First-principles data

Task: estimate the hybrid DFT (HSE06) result for rock-salt InN [Fm-3m] (+1% uniaxial strain along [111]).
Answer: calculated smallest direct gap 1.831 eV, energy relative to the unstrained cell 1.306 meV/atom and uniaxial stress, positive in tension 3.362 GPa
When unstrained InN (P63mc) is measured, the band gap is 0.7 eV (photoluminescence).

Q: What does HLE17 give for Ca₂MgTe₃ [#164]?
A: The calculated smallest direct gap is 3.015 eV.

Task: estimate the hybrid DFT (HSE06) result for CdTlAs₃O₆ [#146].
Answer: calculated smallest direct gap 4.063 eV

Q: What does hybrid DFT (HSE06) give for MgHgSn₂P₄ [#82] (-1.6% uniaxial strain along [001])?
A: The calculated smallest direct gap is 1.294 eV, the energy relative to the unstrained cell is 1.077 meV/atom and the uniaxial stress, positive in tension is -0.841 GPa.

Q: What does DFT-PBEsol give for Zn₄SSe₃ [#8] (-1% biaxial strain in the (001) plane)?
A: The calculated smallest direct gap is 1.362 eV.

Task: estimate the DD-RSH-CAM result for Zn3AsCl2I [Pm].
Answer: calculated smallest direct gap 3.019 eV

Q: What does r2SCAN50 give for Al₆AsSb₅ [#25]?
A: The calculated smallest direct gap is 3.556 eV.

Task: estimate the r2SCANh result for Pb₄ZnS₄Te [#44].
Answer: calculated smallest direct gap 1.102 eV

Task: estimate the hybrid DFT (HSE06) result for CsRbIn₂Cl₆ [#8].
Answer: calculated smallest direct gap 4.219 eV

Task: estimate the hybrid DFT (HSE06) result for K2Li4LaAcAs4 [C2/m] (+1% biaxial strain in the (001) plane).
Answer: calculated smallest direct gap 1.517 eV

Task: estimate the hybrid DFT (HSE06) result for In₃GaAl₂As₆ [#115].
Answer: calculated smallest direct gap 1.195 eV

Task: estimate the hybrid DFT (HSE06) result for SrAgSb [#194] (remark: doubtful: differences from other cells or methods may come from unequal k-meshes, smearings or other settings).
Answer: calculated smallest direct gap 0.979 eV

Q: What does HISS give for Hf₂SiN₄ [#164]?
A: The calculated smallest direct gap is 0.632 eV.

Task: estimate the hybrid DFT (HSE06) result for KTlAg4Nb2S8 [Pm].
Answer: calculated smallest direct gap 2.756 eV

Q: What does BLYP give for Zn8Se3Te5 [P3m1]?
A: The calculated smallest direct gap is 0.490 eV.

Q: What does CAM-B3LYP give for Hf₂N₂O [#139]?
A: The calculated smallest direct gap is 6.375 eV.

Q: What does hybrid DFT (HSE06) give for AgCuHgSnTe₄ [#82] (at 4 GPa)?
A: The calculated smallest direct gap is 0.476 eV.

Task: estimate the r2SCAN0 result for SrZrN₂ [#166] (+3.6% biaxial strain in the (0001) plane).
Answer: calculated smallest direct gap 2.626 eV

Task: estimate the WC result for Ga₂AlN₃ [#119].
Answer: calculated smallest direct gap 2.446 eV
In experiments on Ga2AlN3 (alloy, P63mc), the band gap is 4.09 eV (film, photoluminescence peak).

Task: estimate the hybrid DFT (HSE06) result for HgZnTe₂ [#122] (at 1.5 GPa).
Answer: calculated smallest direct gap 1.077 eV

Task: estimate the hybrid DFT (HSE06) result for AgIn3As2Se2 [P-4m2].
Answer: calculated smallest direct gap 0.535 eV

Task: estimate the hybrid DFT (HSE06) result for alumina (Al₂O₃) [#160] (+3% biaxial strain in the (0001) plane, other dimensions held).
Answer: calculated smallest direct gap 5.386 eV
Experimentally, unstrained Al2O3 (sapphire, R-3c) has a band gap of 8.86 eV (perpendicular orientation).

Q: What does r2SCAN+D3(BJ) give for Hf₂SnS₂Se₄ [#156] (-1% uniaxial strain along [11-20])?
A: The calculated smallest direct gap is 1.595 eV.

Q: What does DSH give for AgCNS [#160] (+0.5% uniaxial strain along [1-100])?
A: The calculated smallest direct gap is 5.285 eV.